Simulation summary

* CsAuSi (P6<sub>3</sub>/mmc): r2SCAN atomic volume 39 A^3/atom
* Mg6TiO8 (Fm-3m): HSE06 HSE06 BTE lattice thermal conductivity κ<sub>L</sub> in the best-conducting direction at 300 K 11.57 W/m-K, HSE06 isotope effect P = κ<sub>pure</sub>/κ<sub>nat</sub> − 1 on the lattice thermal conductivity at 300 K 2.2 %
* MgTi<sub>2</sub>Ta<sub>2</sub>O<sub>10</sub> (P4<sub>2</sub>/mnm): MPB, on r2SCAN with the gap of HSE06 minimum pitch between two waveguides at 450 nm 584 nm
* NaAgGaAlO<sub>4</sub> (P2<sub>1</sub>): r2SCAN+rVV10 E<sub>form</sub> -2.1 eV atom⁻¹
* ZnGa<sub>2</sub>GeAs<sub>4</sub> (I-42m): r2SCAN+rVV10 atomic volume 22 A^3/atom
* kyanite (Al<sub>2</sub>SiO<sub>5</sub>), temperature: 300: HSE06 HSE06 BTE lattice thermal conductivity κ<sub>L</sub> in the best-conducting direction at 300 K 25.28 W/m-K, κ<sub>L</sub>,avg (300 K, isotopically pure, BTE, HSE06) 22.09 W/m-K, fraction of the scattering of heat-carrying phonons arising from four-phonon (4ph) processes in an HSE06 Boltzmann transport calculation at 300 K 2.2 %, cutoff MFP giving half of the total lattice thermal conductivity at 300 K by the BTE with the HSE06 hybrid functional 81.8 nm, phonon thermal conductivity along a at 300 K from the BTE with HSE06 force constants 20.44 W/m-K, κ<sub>L</sub> along b at 300 K (BTE, HSE06) 22.85 W/m-K; vs expt.: thermal conductivity 12.3 W/(m K) (polycrystal, 308 K, steady-state)
* MgHfSb2O8 (Immm), (100) surface: r2SCAN surface energy σ 0.8 J m-2
* Ru<sub>4</sub>GaGe<sub>3</sub> (Im-3m): r2SCAN+rVV10 atomic volume 13 A^3/atom
* Nb<sub>3</sub>AlC<sub>2</sub> (P6<sub>3</sub>/mmc): G0W0@r2SCAN excited-electron lifetime at 2 eV from one-shot GW 8.7 fs, mean free path for inelastic scattering of 2 eV electrons at the G0W0 level 3.1 nm, mean free path for inelastic scattering of 5 eV electrons at the G0W0 level 0.7 nm, inelastic lifetime τ of 2 eV holes in the G0W0 approximation 10.6 fs, hole λ<sub>inel</sub> (2 eV, G₀W₀) 3.4 nm
* Y<sub>4</sub>Cr<sub>2</sub>NbSbO<sub>14</sub> (C2): PBEsol direction-averaged CLTE (PBEsol, full QHA, T = 300 K) 8.5 10⁻⁶/K, fraction of the positive contribution to thermal expansion canceled by modes with negative Grüneisen parameters at 300 K (PBEsol) 0.00 %
* KLiSn<sub>2</sub>Te<sub>3</sub> (P6<sub>3</sub>mc): HSEsol E<sub>form</sub> -0.6 eV atom⁻¹
* RhIrS<sub>3</sub> (R-3), temperature: 600, bands: hse06, carriers: electrons, doping: 19: r2SCAN's bands fitted to HSE06's (with spin-orbit coupling) HSE06 band gap of the underlying bands, including spin–orbit coupling 1.57 eV
* ZrNiAl2 (Cmcm): r2SCAN+rVV10 D<sub>calc</sub> 5.45 g/cm3, energy above the convex hull of competing phases 7 meV/atom, cohesive energy 5.26 eV atom⁻¹, DOS at E<sub>F</sub> 0.36 per eV per atom
* TlScSe2 (R-3m), temperature: 900, bands: hse06, carriers: electrons, doping: 19: phonons at Γ and the response to a field (r2SCAN) ε<sub>static</sub> as supplied to AMSET 27.6, effective POP energy 21 meV
* ScPd5As (P4/mmm): r2SCAN atomic volume 16 A^3/atom
* Hf<sub>5</sub>OsGe<sub>3</sub> (P6<sub>3</sub>/mcm): PBEsol bulk elastic modulus 138 GPa
* CdSnIrO<sub>6</sub> (P312): r2SCAN bulk elastic modulus 122 GPa
* ordered Mg<sub>0.5</sub>Zn<sub>0.5</sub>S (R3m): a learned potential, harmonic, on a structure that the potential relaxed and DFT didn't MLIP-predicted lowest ω<sub>opt</sub>(Γ) (< 0 if imaginary) 78 cm-1, MLIP highest zone-center phonon frequency without the non-analytical correction 369 cm-1, lowest cell-doubling zone-boundary phonon frequency (MLIP, imaginary modes shown as negative) 49 cm-1, MLIP minimum phonon frequency ω<sub>min</sub> (negative if imaginary, otherwise 0) 0 cm-1, highest phonon wavenumber calculated with a machine-learning force field 429 cm-1, ⟨ω<sub>ph</sub>⟩ (ML potential) 236 cm-1
* BaRh<sub>2</sub>Ge<sub>2</sub> (I4/mmm): r2SCAN shear modulus G 43 GPa, Young's modulus 108 GPa
* Sn<sub>11</sub>As<sub>4</sub> (F-43m): r2SCAN+rVV10 atomic volume 33 A^3/atom
* BaMg2BiSb (Pnma): HSE06 theoretical electronic band gap 1.2 eV
* KTlGa<sub>2</sub>Te<sub>3</sub> (C2/m): r2SCAN+rVV10 magnetic moment 0.0 Bohr magnetons per atom
* La<sub>5</sub>Pb<sub>2</sub>Ge<sub>2</sub> (Cmce): r2SCAN D<sub>calc</sub> 7.27 g/cm3, energy above the convex hull of competing phases 36 meV/atom, cohesive energy 4.54 eV atom⁻¹, DOS at E<sub>F</sub> 0.42 per eV per atom
* AuSiP (P6<sub>3</sub>mc): r2SCAN with the gap of HSE06, with independent particles optical constant k of the film at 248 nm 2.94, refractive index n of the film at 248 nm 3.29